Simulation summary

NbP (space group I4_1md, #109); PET-OMAD-S (machine-learned potential); volume 15.6 Å³/atom
Ag2InSn (space group Cmmm, #65); r²SCAN; volume 21.1 Å³/atom
CuGaCl4 (space group Cmmm), at 4 GPa; GGA-PBEsol; volume 18.7 Å³/atom; vs observed: CuGaCl4 (P-42c) at ambient pressure: volume = 24.90 Å³/atom (288 K, diffraction)
Cu3Au-type MnPd3; PET-OMat-S (machine-learned potential); volume 15.1 Å³/atom; vs observed: MnPd3 (I4/mmm): volume = 14.83 Å³/atom (diffraction)
Fe3SO6 (space group R3, #146); LDA; volume 10.7 Å³/atom
Ti5AlI2 (space group I4/mmm, #139); LDA; volume 20.8 Å³/atom
EuMgSi (space group Pnma, #62); PBE+U; volume 24.7 Å³/atom
LaScBr4Cl2 (space group Pm, #6); GGA-PBEsol (remark: doubtful: it relaxed to a cell whose proportions differ from the given one's by over 8%); volume 29.1 Å³/atom
ordered InTe0.25Se0.375S0.375 (space group Cm, #8); r²SCAN+D3(BJ); volume 30.0 Å³/atom
Nb3VSe8 (space group P3m1, #156); PBE+D3(BJ); volume 20.3 Å³/atom
ZrTiMo4N6 (space group P-3m1); GGA-PBE; volume 10.4 Å³/atom
Si3Ge2Sn (space group P3m1, #156), +1% biaxial strain in the (0001) plane; LDA; volume 22.7 Å³/atom
ordered WS0.5Se1.5 (space group P3m1, #156); GFN1-xTB (tight binding); volume 18.3 Å³/atom
GeO (space group Pnma, #62); rev-vdW-DF2; volume 16.1 Å³/atom
Sb2MnFeO6 (space group R3); PET-OMat-S (machine-learned potential); volume 13.5 Å³/atom
Zn3GeO4 (space group R3m, #160); rev-vdW-DF2; volume 12.5 Å³/atom
cubic SrF2; GGA-PBE; volume 16.7 Å³/atom; vs observed: volume = 15.54 Å³/atom (diffraction)
Fe2Mn (space group P-3m1, #164); PET-OMat-S (machine-learned potential) (remark: not the ground state); volume 11.0 Å³/atom
In2AuGaP4 (space group Pmm2), +2.4% biaxial strain in the (100) plane; PET-MAD-S 1.6 (machine-learned potential); volume 23.6 Å³/atom
CaTiCd4Sb4 (space group P2/m), +1.2% uniaxial strain along [010]; PET-OMat-S (machine-learned potential); volume 27.6 Å³/atom
MgLiBi (space group F-43m, #216); SevenNet-0 (machine-learned potential); volume 24.1 Å³/atom
CoPt3Ge4 (space group Pm, #6), +1.5% biaxial strain in the (001) plane; GGA-PBE; volume 16.1 Å³/atom
Pd2CuIn (space group P3m1, #156); GGA-PBEsol; volume 15.8 Å³/atom
FeNiSbI (space group P3m1); PET-OMat-S (machine-learned potential) (remark: doubtful: it relaxed to a cell whose proportions differ from the given one's by over 8%); volume 20.3 Å³/atom
ordered Ge0.25Si0.75 (space group C2/m, #12), +1.5% uniaxial strain along [100]; GGA-PBE; volume 21.5 Å³/atom
Li2TaNbO6 (space group R3), R3 order with 60% unlike pairs; LDA; volume 10.8 Å³/atom
ordered W0.5Mo0.5Si2 (space group P2, #3), +2% biaxial strain in the (001) plane; PET-OMat-S (machine-learned potential); volume 14.0 Å³/atom
NbMo (space group Cmmm, #65); LDA; volume 16.0 Å³/atom
orthorhombic Ni3Sn2, -1% biaxial strain in the (001) plane; GGA-PBEsol; volume 14.5 Å³/atom
Li2MnCoP2 (space group P-4m2), -1% biaxial strain in the (001) plane; PBE+rVV10L; volume 13.1 Å³/atom
Ge9Si5 (space group R3m); GGA-PBE; volume 22.6 Å³/atom
CrMoN2 (space group Pmm2, #25); SevenNet-0 (machine-learned potential); volume 9.4 Å³/atom